Calculated properties

Compound	Space group	System	measured	Method	Calculated minimum vertical band gap [eV]
CuPt-ordered InAlP2	R3m	-	Al0.5In0.5P (alloy, F-43m): smallest direct gap 2.69 eV (film, 5 K)	optB88-vdW	1.509
Ag2RbPS4	I-42m	-	-	DD-RSH-CAM	3.486
Mg2SeTe	P4/mmm	-	-	WC	0.948
AlBN2	Pm	(100) in-plane biaxial strain of -0.75%	-	HSEsol	4.378